{"formula": "(11-20) CsCrTe2 surface", "sg": "R-3m", "case": "t_film = 6.2 Å", "xc": "DFT (PBEsol)", "magnetic moment [μB per atom]": 0.75}
{"formula": "AgRh3Ni3Pt2", "sg": "Cm", "xc": "MS-B86bl", "magnetic moment [μB per atom]": 0.55}
{"formula": "Fe4PtNi", "case": "(110) film, about 8 Å thick (on the ordered crystal's own axes), with Co for the outermost Fe", "xc": "r2SCAN meta-GGA", "magnetic moment [μB per atom]": 1.81}
{"formula": "MnAgAl2", "sg": "P4/mmm", "case": "(110) surface, 7.9 Å film", "xc": "DFT-LDA", "magnetic moment [μB per atom]": 0.72}
{"formula": "TaMn4Al3", "sg": "P4/mmm", "xc": "r2SCAN meta-GGA", "magnetic moment [μB per atom]": 1.39}
{"formula": "SrCuMnGe2", "sg": "I-4m2", "xc": "HSE06 hybrid DFT", "magnetic moment [μB per atom]": 0.80}
{"formula": "(100) MnPt2Cu6 surface", "sg": "C2/m", "case": "t_film = 21.0 Å", "xc": "r2SCAN meta-GGA", "remark": "not the ground state", "magnetic moment [μB per atom]": 0.48}
{"formula": "HfCo6Zn5", "case": "(010)-oriented film, film thickness ~12 Å, {110}-oriented with respect to the parent cubic axes, Li in place of the outermost Zn", "xc": "HSE06 hybrid DFT", "remark": "doubtful", "magnetic moment [μB per atom]": 0.81}
{"formula": "NbNi8", "case": "(100)-oriented film, film thickness ~11 Å, {110}-oriented with respect to the parent cubic axes, Co in place of the outermost Ni", "xc": "DFT (PBEsol)", "magnetic moment [μB per atom]": 0.53}
{"formula": "LaCrCl2F4", "sg": "I4/mmm", "xc": "RS-DDH", "magnetic moment [μB per atom]": 0.38}
{"formula": "(100) Ba2CrO3F surface", "sg": "P4/nmm", "case": "t_film = 7.9 Å", "xc": "DFT (PBEsol)", "magnetic moment [μB per atom]": 0.43}
{"formula": "(311) L12 TaCo3 surface", "sg": "Pm-3m", "case": "t_film = 5.4 Å", "xc": "HSE06 hybrid DFT", "magnetic moment [μB per atom]": 0.85}
{"formula": "CrSCl", "sg": "Pmmn", "case": "2D form, 1 monolayer", "xc": "HLE17", "magnetic moment [μB per atom]": 1.00}
{"formula": "MnPt2Se6", "sg": "C2/m", "case": "sheet, 1 layer", "xc": "r2SCAN+rVV10", "magnetic moment [μB per atom]": 0.33}
{"formula": "Mg4ZnNi3O8", "sg": "P-6m2", "xc": "r2SCAN meta-GGA", "magnetic moment [μB per atom]": 0.38}
{"formula": "Fe2Pt2Pd5", "sg": "C2/m", "case": "(100) surface, 8.2 Å film", "xc": "HSE06 hybrid DFT", "magnetic moment [μB per atom]": 1.13}
{"formula": "Co2PtNi2", "case": "(110) film, about 7 Å thick (on the ordered crystal's own axes), with Mn for the outermost Pt", "xc": "HSE06 hybrid DFT", "remark": "doubtful: the cells may be in different spin or electronic states, so their differences needn't come from the stated change", "magnetic moment [μB per atom]": 1.64}
{"formula": "FePt2", "sg": "I4/mmm", "xc": "LDA+SOC", "magnetic moment [μB per atom]": 1.10}
{"formula": "(100) MoCr3Rh4 surface", "sg": "I4/mmm", "case": "t_film = 9.3 Å", "xc": "r2SCAN meta-GGA", "remark": "not the ground state; doubtful", "magnetic moment [μB per atom]": 1.05}
{"formula": "(110) Hf3MnIr2 surface", "sg": "P4/mmm", "case": "t_film = 6.9 Å", "xc": "DFT (PBEsol)", "magnetic moment [μB per atom]": 0.27}
{"formula": "CrSeI", "sg": "P2_1/m", "case": "2D form, 2 layers thick", "xc": "DFT-LDA", "magnetic moment [μB per atom]": 1.00}
{"formula": "L21 TmPd2Sn", "xc": "OFR2", "magnetic moment [μB per atom]": 0.38}
{"formula": "ScFe4P2", "sg": "P42/mnm", "case": "(001) surface, 5.3 Å film", "xc": "r2SCAN meta-GGA", "magnetic moment [μB per atom]": 1.51}
{"formula": "(110) Sc2IrCo surface", "sg": "Fm-3m", "case": "t_film = 8.9 Å", "xc": "HISS", "magnetic moment [μB per atom]": 0.30}
{"formula": "LiCrSe2", "sg": "P-3m1", "xc": "DFT (PBEsol)", "magnetic moment [μB per atom]": 0.75}
{"formula": "(001) Mo2IrNiGe2 surface", "sg": "P-4m2", "case": "t_film = 18.9 Å", "xc": "DFT (PBEsol)", "magnetic moment [μB per atom]": 0.13}
{"formula": "(100) MnB surface", "sg": "Cmcm", "case": "t_film = 7.3 Å", "xc": "r2SCAN meta-GGA", "magnetic moment [μB per atom]": 1.33}
{"formula": "FeIr5", "sg": "Cm", "case": "(010) surface, 6.8 Å film", "xc": "HSE06 hybrid DFT", "magnetic moment [μB per atom]": 0.86}
{"formula": "ThCr2Si2-type TbFe2Ge2", "xc": "BEEF-vdW", "magnetic moment [μB per atom]": 1.39, "experiment": "saturation moment per atom 1.7 μB (in a saturating field, along c, 2 K, SQUID magnetisation at 70 kOe)"}
{"formula": "(101) Ti4NiBi2 surface", "sg": "I4/mcm", "case": "t_film = 10.8 Å", "xc": "r2SCAN meta-GGA", "magnetic moment [μB per atom]": 0.51}
{"formula": "CrOCl", "sg": "Pmmn", "case": "2D form, 1 monolayer", "xc": "r2SCAN+rVV10", "magnetic moment [μB per atom]": 1.00}
{"formula": "GdPdSb", "case": "(10-10) film, about 8 Å thick, with Au for the outermost Pd", "xc": "HSE06 hybrid DFT", "magnetic moment [μB per atom]": 2.45}